DFT results

| Formula | Space group | Case | Functional | Remark | V/N [Å^3/atom] | lab value |
|---|---|---|---|---|---|---|
| Ga6Se5S | P3m1 | uniaxial strain ε = +2.4% along [1-100] | HSE06+D3(BJ) | - | 23.4 | - |
| Pb3SeTe2 | Immm | - | r2SCAN+rVV10+SOC | - | 32.2 | - |
| WPd2In | P4/mmm | - | OFR2 | - | 16.0 | - |
| ZrAgInAl | Pmmm | - | r2SCAN+SOC | - | 19.2 | - |
| Ba2YO4 | I4/mmm | - | HSEsol | - | 17.8 | - |
| PbO2 | C2/m | at 12 GPa | SevenNet-0 (machine-learned potential) | - | 12.1 | PbO2 (P42/mnm) at ambient pressure: volume 13.88 Å³/atom (diffraction) |
| Ge3Si2C | P3m1 | - | HSE06 hybrid DFT | - | 18.1 | - |
| InGa3P3Sb | P3m1 | - | r2SCAN meta-GGA | - | 23.7 | - |
| MgLaZn2Cd | I-4m2 | - | r2SCAN meta-GGA | - | 22.4 | - |
| Zn4S2SeTe | Amm2 | - | MS-PBEl | - | 23.0 | - |
| BaScAgS2Se | Cmcm | at 3 GPa | r2SCAN+D3(BJ)-ATM+SOC | - | 22.5 | - |
| CdInGaSe2Te2 | C2 | - | r2SCAN+D4 | - | 30.9 | - |
| HfNi2Si2 | I4/mmm | uniaxial strain ε = +2% along [001] | DFT-LDA | - | 13.0 | - |
| Zr2C | P-31m | - | DFT (PBEsol) | - | 16.5 | - |
| CdGeAs2 | C2 | - | HSE06 hybrid DFT | - | 25.4 | - |
| HfZrN2O | I4mm | - | BEEF-vdW | - | 17.8 | - |
| TiSn2Se6 | C2/m | uniaxial strain ε = -3.6% along [010] | optB86b-vdW | - | 24.7 | - |
| WNi2 | Immm | biaxial ε_∥ = -1%, (001) plane | HSE06 hybrid DFT | - | 11.9 | - |
| Sn4CdTe5 | I4/m | - | r2SCAN meta-GGA | - | 31.4 | - |
| LiGaS2 | I-42d | - | HSE06 hybrid DFT | doubtful: two programs disagree under PBEsol | 20.0 | LiGaS2 (Pna21): volume 19.90 Å³/atom (diffraction) |
| Al2PSb | R3m | biaxial ε_∥ = -1.2%, (0001) plane | PET-OMat-S (machine-learned potential) | - | 24.9 | - |
| Zn5CdS2Se4 | P1 | - | MACE-MPA-0 (machine-learned potential) | - | 23.5 | - |
| CaAgSb | P6_3mc | - | PBEsol+D3(BJ) | - | 22.7 | CaAgSb (Pnma): volume 24.75 Å³/atom (diffraction) |
| In3Ga3P5Bi | Cm | - | HSEsol | - | 24.0 | - |